Tl3TaO4 in Pmn21 by HSE06 -> average volume per atom 25 A^3/atom
Cs2CaFeZr2F14 in Amm2 by r²SCAN+U -> average volume per atom 16 A^3/atom
AgBaLi2 in P4/nmm, tetragonal by r2SCAN -> average volume per atom 30 A^3/atom
CuDy2RbSe4 in Cmcm, orthorhombic by r2SCAN -> average volume per atom 26 A^3/atom; vs lab value: volume = 25.94 Å³/atom (diffraction)